Calculated properties

Within PBE, In2GaAlO6 [P-6m2] (-1% biaxial strain in the (0001) plane) is found to have a lattice constant a of 3.293 Å, a lattice constant c of 12.22 Å, a density of 6.109 g/cm³, a mean distance to the nearest neighbour of 1.981 Å, a shortest distance from Ga to its first shell of neighbours of 1.901 Å and a longest distance from Ga to its first shell of neighbours of 2.008 Å. CsO [Immm] (-1% biaxial strain in the (100) plane) was studied in PBEsol, where its lattice constant a equals 4.330 Å, its lattice constant b equals 6.294 Å, its lattice constant c equals 7.371 Å, its density equals 4.924 g/cm³, its mean distance to the nearest neighbour equals 2.206 Å and its shortest distance from Cs to its first shell of neighbours equals 2.920 Å. In experiments on CsO (Immm), a = 4.322, b = 6.43, c = 7.517 Å (diffraction, on the paper's own axes). In experiments on unstrained CsO (Immm), the density is 4.74 g/cm³ (powder, X-ray density). Within r²SCAN+D3(BJ), monoclinic SnBr<sub>4</sub> [P2<sub>1</sub>/c] (external pressure of 6 GPa) is found to have a lattice constant a of 9.339 Å, a lattice constant b of 6.310 Å, a lattice constant c of 9.432 Å, a density of 5.340 g/cm³, a mean distance to the nearest neighbour of 2.429 Å and a shortest distance from Br to its first shell of neighbours of 2.424 Å. In the lab, SnBr4 (P21/c) shows a = 10.59, b = 7.1, c = 10.66 Å (diffraction, on the paper's own axes). In the lab, SnBr4 (P21/c) at ambient pressure shows a density of 3.7 g/cm³ (298 K). Within PBE+D3(BJ), orthorhombic NbW<sub>3</sub>Se<sub>8</sub> [Imm2] is found to have a lattice constant a of 3.317 Å, a lattice constant b of 25.32 Å, a lattice constant c of 5.745 Å, a density of 8.782 g/cm³, a mean distance to the nearest neighbour of 2.542 Å and a shortest distance from W to its first shell of neighbours of 2.532 Å. Within r2SCAN, tetragonal Sr<sub>2</sub>MgGe<sub>2</sub>O<sub>7</sub> [P-42<sub>1</sub>m] is found to have a lattice constant a of 8.181 Å, a lattice constant c of 5.325 Å, a density of 4.256 g/cm³, a mean distance to the nearest neighbour of 1.903 Å, a shortest distance from O to its first shell of neighbours of 1.731 Å and a longest distance from O to its first shell of neighbours of 1.937 Å. rhombohedral AgCu<sub>3</sub>O<sub>2</sub> [R-3m] (external pressure of 16 GPa) was studied in PBEsol, where its lattice constant a equals 5.262 Å, its density equals 7.569 g/cm³, its mean distance to the nearest neighbour equals 1.843 Å, its shortest distance from Ag to its first shell of neighbours equals 2.058 Å, its longest distance from Ag to its first shell of neighbours equals 2.058 Å and its change in volume equals -12.25 %. tetragonal CoNiAl<sub>2</sub> [P4/mmm] (biaxial ε<sub>∥</sub> = -3.6%, (110) plane) was studied in PBE, where its lattice constant a equals 4.124 Å, its lattice constant c equals 2.784 Å, its density equals 6.047 g/cm³, its mean distance to the nearest neighbour equals 2.488 Å, its shortest distance from Co to its first shell of neighbours equals 2.488 Å and its longest distance from Co to its first shell of neighbours equals 2.488 Å. Within PBE+D3(BJ), monoclinic TaMoS<sub>4</sub> [C2/m] (under uniaxial strain of -1.5% in the [010] direction) is found to have a lattice constant a of 24.52 Å, a lattice constant b of 3.184 Å, a lattice constant c of 5.626 Å, a density of 6.293 g/cm³, a mean distance to the nearest neighbour of 2.418 Å and a shortest distance from S to its first shell of neighbours of 2.408 Å.